At the DFT (r2SCAN) level, Pd$_6$Mg$_2$B [No. 225] shows a V/N of 14.5 Å³ per atom.
According to AM05, Pb$_4$SbAsBr$_2$ [No. 119] has a V/N of 31.9 Å³ per atom.
At the DFT (PBEsol) level, CuPdAsO [No. 129] shows a V/N of 16.3 Å³ per atom.
According to DFT (r2SCAN), Mn12Si5 [R32] has a V/N of 13.2 Å³ per atom.
According to DFT (r2SCAN), Hg3Zn2S5 [I-4m2] (+0.5% uniaxial strain along [001]) has a V/N of 23.3 Å³ per atom.
According to DFT (PBEsol), BiAgRbCs [No. 11] has a V/N of 40.1 Å³ per atom.
At the DFT (PBEsol) level, PbCu$_2$S$_2$Te [No. 44] (at 0.5 GPa) shows a V/N of 22.7 Å³ per atom.
At the r2SCAN+D3(BJ) level, C4H6Cl10Ge4 [P-1] (-0.5% uniaxial strain along [010]) shows a V/N of 19.3 Å³ per atom.
According to DFT (r2SCAN), FePTe [No. 14] has a V/N of 16.6 Å³ per atom.
At the HISS level, Mg4Sc6HfZr [I4/mmm] (-2% biaxial strain in the (001) plane) shows a V/N of 23.5 Å³ per atom.
At the DFT (r2SCAN) level, MgSbSe2I [C2/m] shows a V/N of 28.3 Å³ per atom.
At the DFT (PBEsol) level, Ti2RhNiAg2Al2 [F222] shows a V/N of 14.9 Å³ per atom.
According to SCAN+rVV10, MnSrSb$_2$ [No. 129] (+1.5% equibiaxial strain in (001)) has a V/N of 28.1 Å³ per atom.
At the DFT (r2SCAN) level, NiRb$_3$H$_6$ [No. 225] shows a V/N of 16.1 Å³ per atom.
At the mBEEF level, CdBe4S3Te2 [Imm2] shows a V/N of 19.4 Å³ per atom.
According to DFT (LDA), Be$_3$HgS$_3$Se [No. 25] has a V/N of 16.8 Å³ per atom.
At the PET-OMat-S (machine-learned potential) level, Al$_2$BeSiN$_4$ [No. 121] shows a V/N of 9.6 Å³ per atom.
At the DFT (r2SCAN) level, MgCaTeSO$_8$ [No. 156] shows a V/N of 13.9 Å³ per atom.
According to DFT (PBEsol), SnPTe3 [P-1] has a V/N of 29.2 Å³ per atom.
At the DFT (PBEsol) level, In2Ga3P4Sb [Cm] (+2.4% uniaxial strain along [010]) shows a V/N of 23.9 Å³ per atom.
At the DFT (r2SCAN) level, Fe2Rh8Zn2SnPb3 [I4/mmm] (-0.8% uniaxial strain along [001]) shows a V/N of 15.5 Å³ per atom.
According to HSE12s, Ta$_4$BC [No. 127] has a V/N of 13.2 Å³ per atom.
At the DFT (PBEsol) level, MgCd2Zn2O5 [P1] (-1% biaxial strain in the (001) plane) (remark: doubtful: it relaxed to a cell whose proportions differ from the given one's by over 8%) shows a V/N of 13.4 Å³ per atom.
When RbCaH3 (Pm-3m) is measured, the volume is 18.80 Å³/atom (diffraction). At the DFT (PBEsol) level, RbCaH3 [Pm-3m] shows a V/N of 17.9 Å³ per atom.
According to DFT (PBEsol), TaV2Ge2 [P4/mbm] (-1% uniaxial strain along [100]) has a V/N of 14.5 Å³ per atom.
At the SevenNet-l3i5 (machine-learned potential) level, Ti3Ru4 [I4/mmm] shows a V/N of 14.7 Å³ per atom.
At the hybrid DFT (HSE06) level, Zn$_6$MgS$_6$Se [No. 160] (at 0.5 GPa) shows a V/N of 20.6 Å³ per atom.
According to DFT (PBEsol), ordered Ba$_{0.5}$Sr$_{0.5}$TiO$_3$ [No. 123] has a V/N of 12.2 Å³ per atom.
Measurements on AsS (P21/c) find a volume of 24.92 Å³/atom (296 K, diffraction). According to HSE06+D3(BJ), AsS [No. 12] has a V/N of 22.5 Å³ per atom.
In the lab, C12H10Cl2HgN2O4 (P-1) shows a volume of 11.63 Å³/atom (298 K, diffraction). According to HSE06+D3, C$_{12}$H$_{10}$Cl$_2$HgN$_2$O$_4$ [No. 2] has a V/N of 11.4 Å³ per atom.
According to hybrid DFT (HSE06), Cu2AlGaSe4 [I-4] has a V/N of 22.2 Å³ per atom.
At the DFT (PBEsol) level, CuLiCe$_2$O$_2$S$_2$ [No. 11] shows a V/N of 15.6 Å³ per atom.